Simulation summary

ZnO2 [Pa-3] by LDA+U (remark: without LO-TO splitting) -> highest Γ-point phonon frequency 916 cm⁻¹
trigonal Sr₂H₃Br [P-3m1] by evGW0@r2SCAN -> computed electronic band gap 4.17 eV
ZrPt2SSe5 [P3m1], +1.5% uniaxial strain along [0001] by r2SCAN+D3(BJ) -> lowest zone-center optical phonon frequency (negative if imaginary) 22.86 cm⁻¹
monoclinic GaAlB₂P₄ [Pm] by PET-OMat-S (machine-learned potential) -> bulk elastic modulus 105 GPa
ScTiZr6Cu4 [I4mm], +1.2% biaxial strain in the (001) plane by SevenNet-l3i5 (machine-learned potential) -> lowest zone-center optical phonon frequency (negative if imaginary) 50.17 cm⁻¹
W2GaC [P63/mmc], at 6 GPa by HSE06 -> average volume per atom 12.8 Å³ per atom
cubic Zr₃InC [Pm-3m] by HSE03 (remark: without LO-TO splitting) -> highest Γ-point phonon frequency 571 cm⁻¹
orthorhombic TaNbCo [Fmmm] by LDA (remark: doubtful: it includes the strain energy of another functional's geometry) -> ΔHf -0.24 eV atom⁻¹
rhombohedral AlBAs₂ [R3m], -3% uniaxial strain along [1-100] by CHGNet 0.3.0 (machine-learned potential) (remark: doubtful: it relaxed to a cell whose proportions differ from the given one's by over 8%; without LO-TO splitting) -> highest Γ-point phonon frequency 498 cm⁻¹
trigonal Sc₄Al₂CN [P-3m1], on the lattice of Sc4Ga2CN by r2SCAN -> density of states within about 0.2 eV of the Fermi energy 0.457 states/eV per atom
gallium nitride, +1.2% uniaxial strain along [1-100] by r2SCAN -> strain-induced change in total energy 1.440 meV/atom, stress along the uniaxial loading direction (positive for tension) 3.537 GPa
rhombohedral KInC₂O₆ [R-3], -0.8% biaxial strain in the (0001) plane by HISS -> computed electronic band gap 6.63 eV
triclinic Na₂AgTlBr₅Cl [P1] by r2SCAN -> average volume per atom 28.8 Å³ per atom
Sn4SSe2Te [P2/m] by SCAN+rVV10 (remark: doubtful: it includes the strain energy of another functional's geometry) -> ΔHf -0.32 eV atom⁻¹
4H-tin disulfide by LDA -> computed electronic band gap 0.87 eV; vs observed: band gap = 2.22 eV (4-layer polytype, optical absorption)
orthorhombic InAl₃P₄ [Amm2], at 6 GPa by HSE06 -> average volume per atom 20.4 Å³ per atom